Computed values

Calculations on BaSrPb2O6 [I-42m] with r2SCAN yield a cell volume per atom of 15.3 A^3/atom.
Calculations on AgAs2LiSr2 [No. 115] with HSE06 yield a cell volume per atom of 24.1 A^3/atom.
With PBEsol, we obtain for PdTa2 [No. 140] a cell volume per atom of 17.0 A^3/atom.
With HSE06, we obtain for delta-Al3Pd2 (under biaxial strain of +2% in the (11-20) plane) a cell volume per atom of 16.3 A^3/atom.
With PBEsol, we obtain for ordered BeS0.2Te0.8 [No. 160] (under biaxial strain of -1% in the (10-10) plane) a cell volume per atom of 20.1 A^3/atom.
Calculations on SZn [No. 156] (under biaxial strain of -1.5% in the (10-10) plane) with r2SCAN yield a cell volume per atom of 19.2 A^3/atom. Measurements on unstrained SZn (10-layer polytype, P63mc) find a volume of 19.76 Å³/atom (diffraction).
With AM05, we obtain for ordered AlP0.5As0.5 [No. 115] (external pressure of 8 GPa) a cell volume per atom of 19.8 A^3/atom.
With PBEsol, we obtain for ordered In0.2Al0.8As0.8Sb0.2 [No. 160] a cell volume per atom of 25.1 A^3/atom.
With PBEsol, we obtain for Al4SrY [No. 119] a cell volume per atom of 24.1 A^3/atom.
Calculations on Ag3Au2 [No. 166] with optB88-vdW yield a cell volume per atom of 17.9 A^3/atom.
With PBEsol, we obtain for beta-HgS a cell volume per atom of 25.5 A^3/atom. Experiment gives HgS (F-43m) a volume of 25.05 Å³/atom (diffraction).
With PBEsol, we obtain for ordered Na0.5Li0.5CaAs0.5P0.5 [No. 6] (superlattice period 2 + 2) a cell volume per atom of 24.5 A^3/atom.
With r2SCAN, we obtain for L21 Cu2InSc (under biaxial strain of +1% in the (001) plane) a cell volume per atom of 16.2 A^3/atom. Experimentally, unstrained Cu2InSc (Fm-3m) has a volume of 16.09 Å³/atom (diffraction).
Calculations on CuGe2PdSc [No. 119] (under biaxial strain of -1.2% in the (001) plane) with optB86b-vdW yield a cell volume per atom of 16.4 A^3/atom.
With PBEsol, we obtain for Ca3LuRh6Y2 [No. 65] a cell volume per atom of 19.1 A^3/atom.
With r2SCAN, we obtain for ordered In0.25Ga0.25Al0.5N [No. 12] a cell volume per atom of 9.7 A^3/atom.